At the HSE06@PBE level, SiSe₂ [#5] (under biaxial strain of +2% in the (001) plane) shows a theoretical minimum direct band gap of 2.396 eV.

Experimentally, Ta2O5 (Amm2) has a band gap of 4.0 eV (powder, diffuse reflectance). According to RPBE, Ta2O5 [I4/mmm] has a theoretical minimum direct band gap of 1.607 eV.

At the HSE06+D3(BJ) level, Cd₆SSe₅ [#156] shows a theoretical minimum direct band gap of 1.536 eV.

According to r²SCAN0, GeSi₇ [#215] has a theoretical minimum direct band gap of 1.732 eV.

According to B3PW91, cubic BaCl2 [Fm-3m] (+1.5% uniaxial strain along [001]) has a theoretical minimum direct band gap of 7.398 eV.

According to GGA-PBEsol, Cd₂SeTe [#115] ((001)-plane biaxial strain: +3%, cell clamped out of plane) has a theoretical minimum direct band gap of 0.294 eV.

According to r2SCAN meta-GGA, Ruddlesden-Popper Sr₂ZrO₄ has a theoretical minimum direct band gap of 3.864 eV.

In experiments on ZnO (P63mc), the band gap is 3.2 eV (bulk). At the HSE06@PBE level, ZnO [#194] shows a theoretical minimum direct band gap of 2.368 eV.

Experimentally, unstrained SrCu2O2 (I41/amd) has a band gap of 3.3 eV (298 K). At the DFT-LDA level, SrCu₂O₂ [#141] (under biaxial strain of +3% in the (001) plane) shows a theoretical minimum direct band gap of 1.780 eV.

According to PBE0@PBE, InB2N3 [Fmm2] has a theoretical minimum direct band gap of 4.889 eV.

According to DFT-LDA, Zn₃S₂Se [#9] (uniaxially strained by -2.4% along [100], zero transverse strain) has a theoretical minimum direct band gap of 1.857 eV.

At the PBE0@PBE level, MgZnSe₂ [#156] (under biaxial strain of +1.6% in the (0001) plane) shows a theoretical minimum direct band gap of 3.214 eV.

At the HSE06 hybrid DFT level, Cu2ScAlO4 [P-3m1] shows a theoretical minimum direct band gap of 3.797 eV.

According to GGA-PBE, Al₂PAs [#160] (under biaxial strain of -1.2% in the (0001) plane) has a theoretical minimum direct band gap of 2.218 eV.

At the PBE+D3(BJ) level, WMo₃Se₃S₃Te₂ [#6] (under biaxial strain of +1.5% in the (001) plane) shows a theoretical minimum direct band gap of 0.631 eV.

According to HSE06 hybrid DFT, BAlAs₂ [#156] (remark: doubtful: the step to a band edge, which was taken from another method's bands, may not hold here) has a theoretical minimum direct band gap of 1.057 eV.